compound	space group	system	theory	remark	result	observed
Au3 Cr1	Pm3̄m	-	PET-OMat-S (machine-learned potential)	-	lowest optical phonon at the zone centre (negative if imaginary) 72.34 cm⁻¹	-
La1 Na1 O6 Zr2	R3	-	HSE06	-	lattice constant a 5.736 Å; lattice constant c 14.25 Å; density 5.404 g/cm³; mean distance to the nearest neighbour 2.132 Å; shortest distance from Zr to another atom 2.047 Å	-
Ba4 Na1 O12 Ta3	Im3̄m	-	r2SCAN+rVV10	doubtful	hole mass (harmonic mean over directions) 3.463 m_e	-
Au6 Ga1 Zn1	Cmmm	-	PBEsol	-	formation energy -0.11 eV per atom	-
C16H10ZnN4O2	P-1	-	r2SCAN+D3(BJ)	-	calculated band gap 2.65 eV	-
B1 Cu1 Hg1 Se4 Zn1	I4̄	+1% strain along the [100] axis, no transverse cell relaxation	r²SCAN	-	hole mass (harmonic mean over directions) 0.291 m_e; energy relative to the unstrained cell 0.657 meV/atom; uniaxial stress, positive in tension 1.046 GPa	-
As1 Li1 Ni1	F4̄3m	-	PBEsol+DMFT	-	largest lasting moment of a d shell in the paramagnet 0.078 μB; largest instantaneous moment of a d shell 0.991 μB; mass enhancement of the quasiparticles 1.301	-
Hf2 Se8 Si1 Zr1	P4̄2m	-	HSE06	-	density 6.850 g/cm³; mean distance to the nearest neighbour 2.520 Å; lattice constant a 6.433 Å; lattice constant c 6.492 Å; mean distance from the Se site to its first shell of neighbours 2.577 Å	-
Co1 H6 Rb1 Zn1	P312	-	PBEsol+DMFT	-	largest lasting moment of a d shell in the paramagnet 0.000 μB; largest instantaneous moment of a d shell 1.186 μB	-
Ga1 Hg1 Se2	I4/mcm	under 2 GPa	GAM	-	volume 26.6 Å³ per atom	-
As1 Pb1	P3̄m1	-	rev-vdW-DF2	-	formation energy 0.19 eV per atom	-
Cd4SSe2Te	P4/mmm	at 3 GPa	LAK	-	density of states within about 0.2 eV of the Fermi level 0.069 states/eV per atom	-
Co1 Cu1 Ru1 Ta1	Pmmm	-	HISS	-	calculated band gap 0.00 eV	-
1T-tantalum(IV) telluride	P3̄m1	-	r2SCAN+rVV10	-	calculated band gap 0.00 eV	TaTe2 (C2/m): band gap = 0 eV (metallic, no gap)
Bi4 Sc5 Se1	I4/mmm	-	SevenNet-0 (machine-learned potential)	-	volume 26.3 Å³ per atom	-
Al1 Au2 Mg1	Fm3̄m	-	TM	-	volume 16.4 Å³ per atom	-